Simulation summary

According to r2SCAN+rVV10, monoclinic V2S9 (C2/c, No. 15) has a n(V 3d) per atom summed over filled states of 3.9, a band center ε_3d − E_VBM of occupied V states of -2.14 eV, a n(S 3p) per atom summed over filled states of 4.2 and a band center ε_3p − E_VBM of occupied S states of -3.71 eV.

At the r2SCAN+rVV10 shifted to the HSE06 gap level, orthorhombic AlNa3Sb2 (Ibam, No. 72) shows a theoretical absorption threshold measured from the band-gap energy of 0.49 eV, a direct absorption edge (α = 10 μm⁻¹) of 2.15 eV, a direct-transition absorption coefficient α(589 nm) of 7.3 per μm and an ideal PCE at 0.5 μm absorber thickness (direct transitions only) of 18.8 %.

According to r²SCAN, orthorhombic Nb3Ta2B6 (Cmmm, No. 65) has a bulk modulus B of 290 GPa.

At the r2SCAN+rVV10 level, C8H7NO3 (Pc) shows a mean atomic volume of 9.0 Å3/atom. Experimentally, it has a volume of 9.68 Å³/atom (293 K, diffraction).